First-principles data

Task: estimate the GGA-PBEsol result for IrPtSi2 (P2_1/m) (+0.5% equibiaxial strain in (010)).
Answer: density of states within about 0.2 eV of the Fermi level 0.134 states/eV per atom, energy relative to the unstrained cell 0.868 meV/atom and mean in-plane stress, positive in tension 1.903 GPa

Task: estimate the rev-vdW-DF2 result for Pb3P2As4Cl4 (P3m1) (at 4 GPa).
Answer: volume 23 Å³/atom

Q: What does r²SCAN give for Ba2FeNbO6 (P4/mmm) (P4/mmm ordering, 67% unlike pairs)?
A: The density of states within about 0.4 eV of the Fermi level is 0.067 states/eV per atom, the spin polarisation near the Fermi level is -16.86 % and the largest spin moment on one atom is 4.120 μB.

Task: estimate the DFT-LDA result for Li5ZrNAs2 (P4/mmm).
Answer: formation energy -0.9 eV/atom

Q: What does SCAN give for gamma-TiAl (under an applied pressure of 9 GPa) (remark: doubtful: differences from other cells or methods may come from unequal k-meshes, smearings or other settings; without LO-TO splitting)?
A: The highest zone-center phonon is 328 cm-1.

Task: estimate the PBE+D3(BJ) result for Sb2Te3 (R-3m).
Answer: lowest optical phonon at the zone centre (negative if imaginary) 51.82 cm⁻¹

Q: What does GGA-PBEsol give for HfVO4 (Pc)?
A: The volume is 10 Å³/atom.

Task: estimate the revTPSS result for ZrMoN2 (P-3m1) (under an applied pressure of 5 GPa) (remark: doubtful).
Answer: density of states within about 0.2 eV of the Fermi level 0.297 states/eV per atom

Task: estimate the EAM (force field) result for CoNiCu (I4mm) (-2% biaxial strain in the (100) plane).
Answer: volume 11 Å³/atom

Q: What does optB88-vdW give for As4S3Te3 (C2/m) (at the lattice parameters of Sb4S3Te3) (remark: doubtful)?
A: The density of states within about 0.2 eV of the Fermi level is 0.145 states/eV per atom.

Task: estimate the DFT-LDA result for VBO3 (R-3c) (on the lattice of CrBO3).
Answer: density of states within about 0.2 eV of the Fermi level 0.408 states/eV per atom, spin polarisation near the Fermi level 100 % and largest spin moment on one atom 1.865 μB

Task: estimate the r²SCAN result for wurtzite CdTe.
Answer: volume 35 Å³/atom
Measurements on CdTe (F-43m) find a volume of 34.01 Å³/atom (diffraction).

Q: What does PET-OMat-S (machine-learned potential) give for SnSi2C3 (P3m1) (remark: without LO-TO splitting)?
A: The highest zone-center phonon is 835 cm-1.

Q: What does GGA-PBEsol give for Au9InSn2 (P2) (+2.4% equibiaxial strain in (001))?
A: The volume is 19 Å³/atom.

Task: estimate the GGA-PBE result for Ca3FeCu2Pb3 (Imm2).
Answer: calculated gap between filled and empty bands at the mesh's k-points, which can be wider than the band gap (0 if under 0.1 eV) 0.00 eV

Q: What does Stillinger-Weber (force field) give for CdHgSeTe (R3m) (+3% equibiaxial strain in (0001))?
A: The energy relative to the unstrained cell is 14.09 meV/atom and the mean in-plane stress, positive in tension is 2.394 GPa.

Task: estimate the PET-OMat-S (machine-learned potential) result for Ni2TaSi (P4mm).
Answer: lowest optical phonon at the zone centre (negative if imaginary) 111.9 cm⁻¹

Task: estimate the GGA-PBE result for GaAl2Sb3 (P3m1).
Answer: bulk modulus 48 GPa

Task: estimate the PW91 result for tetragonal BaTiO3 (P4mm) (remark: doubtful).
Answer: hole mass (harmonic mean over directions) 1.220 m_e

Task: estimate the r²SCAN result for alpha-Sn.
Answer: volume 35 Å³/atom
As measured, Sn (Fd-3m) has a volume of 34.19 Å³/atom (diffraction).

Task: estimate the GGA-PBE result for ScAlN2 (R-3m) (+1% equibiaxial strain in (11-20)).
Answer: lattice constant c 14.97 Å, density 4.085 g/cm³, mean distance to the nearest neighbour 2.132 Å, shortest distance from N to its first shell of neighbours 2.102 Å, longest distance from N to its first shell of neighbours 2.229 Å and strain normal to the (11-20) plane -0.443 %

Q: What does PBE+D3(BJ) give for ScTaCl8 (P2)?
A: The electron effective mass is 2.76 m_e.

Task: estimate the GGA-PBEsol result for an atomically thin sheet of VOCl.
Answer: work function 5.3 eV

Task: estimate the GGA-PBE result for TiPt2NiSi4 (Pm) (+2.4% equibiaxial strain in (010)).
Answer: lattice constant a 5.659 Å, lattice constant b 3.379 Å, lattice constant c 6.284 Å, density 8.417 g/cm³, mean distance to the nearest neighbour 2.435 Å and shortest distance from Ni to its first shell of neighbours 2.380 Å